DFT results

Compound & Space group & System & Theory & Remark & Volume [Å³ per atom] & measured \\
\hline
BaNbAs2O8 & P-3m1 & - & PBEsol & - & 16.1 & - \\
orthorhombic AlGa$_4$As$_2$Sb$_3$ & #44 & -1% biaxial strain in the (100) plane & PBEsol & - & 25.8 & - \\
CO2 & P42/mnm & at 4 GPa & optB88-vdW & - & 11.3 & CO2 (Pa-3) at ambient pressure: volume 14.82 Å³/atom (150 K, diffraction) \\
chalcopyrite GaAgTe$_2$ & - & at 0.5 GPa & PBEsol & - & 29.5 & GaAgTe2 (I-42d) at ambient pressure: volume 29.51 Å³/atom (diffraction) \\
orthorhombic UAg$_2$O$_4$ & #65 & - & MS-PBEl & - & 17.2 & - \\
trigonal Y$_2$H$_2$BrI$_3$ & #164 & P-3m1 order with 20% unlike pairs & r2SCAN+D3(BJ) & - & 25.5 & - \\
tetragonal Al$_8$Fe$_4$La & #139 & -2.25% biaxial strain in the (001) plane & PBEsol & - & 14.2 & - \\
Ir2CoPdSi2 & P3m1 & -1% biaxial strain in the (0001) plane & PBEsol & - & 12.8 & - \\
orthorhombic HfSiO$_4$ & #65 & - & SevenNet-l3i5 (machine-learned potential) & - & 10.3 & HfSiO4 (I41/amd): volume 10.73 Å³/atom (diffraction) \\
monoclinic C$_{12}$H$_{16}$CdN$_2$O$_8$ & #12 & at 6 GPa & r2SCAN+D3(BJ)-ATM & - & 7.9 & C12H16CdN2O8 (C2/m) at ambient pressure: volume 9.86 Å³/atom (293 K, diffraction) \\
orthorhombic MoSnS$_4$ & #51 & - & WC & doubtful: the cell's symmetry or starting geometry may have kept it from a lower structure & 19.7 & - \\
cubic AlIrTaLi & #216 & - & SCAN+rVV10 & - & 14.0 & - \\
orthorhombic Al$_4$InP$_4$As & #44 & - & PBEsol & - & 21.8 & - \\
CAl4Cl6O & R3m & - & PET-MAD-S 1.6+D3(BJ) (machine-learned potential) & - & 25.7 & - \\
tetragonal Al$_3$Cu$_4$Ta & #123 & - & PET-OMat-S (machine-learned potential) & - & 13.6 & - \\
W2ReS4Se2 & Cm & - & r2SCAN+D3(BJ) & - & 18.7 & - \\
Sc4Ni6SiGe & P-3m1 & -0.8% uniaxial strain along [11-20] & PBEsol & - & 13.6 & - \\
rhombohedral Ag$_2$PdMg$_4$ & #166 & - & BEEF-vdW & - & 20.1 & - \\
In4GaP4Sb & R3m & - & GFN1-xTB (tight binding) & - & 26.8 & - \\
monoclinic VHf$_2$S$_4$Te$_2$ & #8 & - & r2SCAN+D3(BJ) & - & 25.0 & - \\
monoclinic Ag$_3$Cd & #12 & - & SOGGA & - & 17.1 & - \\
SrBr2 & P63/mmc & - & vdW-DF3-opt2 & - & 29.0 & SrBr2 (P4/n): volume 32.08 Å³/atom (diffraction) \\
monoclinic Sn$_4$Au$_2$PdCo & #12 & - & PBEsol & - & 19.9 & - \\
tetragonal FeN & #139 & - & PBEsol & - & 8.1 & FeN (F-43m): volume 9.99 Å³/atom (diffraction) \\
wurtzite CdS & P63mc & -1% biaxial strain in the (10-10) plane & Stillinger-Weber (force field) & - & 24.5 & unstrained CdS (P63mc): volume 25.12 Å³/atom (diffraction) \\
PbCdTe2 & Amm2 & - & rev-vdW-DF2 & - & 32.2 & - \\
antifluorite Li$_2$Se & - & - & optB88-vdW & - & 18.1 & volume 18.05 Å³/atom (diffraction) \\
Pb4AgAuO6 & Cmcm & at 20 GPa & r2SCAN & - & 13.9 & - \\
hexagonal CuW$_2$ & #194 & - & PET-OMat-S (machine-learned potential) & - & 14.7 & - \\
ZnGeO3 & P21/m & - & r2SCAN+D3(BJ) & - & 11.9 & - \\
trigonal Pt$_2$Co$_6$SiGe$_3$ & #156 & - & PBEsol & - & 12.1 & - \\
monoclinic NiCo$_4$Rh$_3$ & #6 & - & PBEsol & - & 11.7 & - \\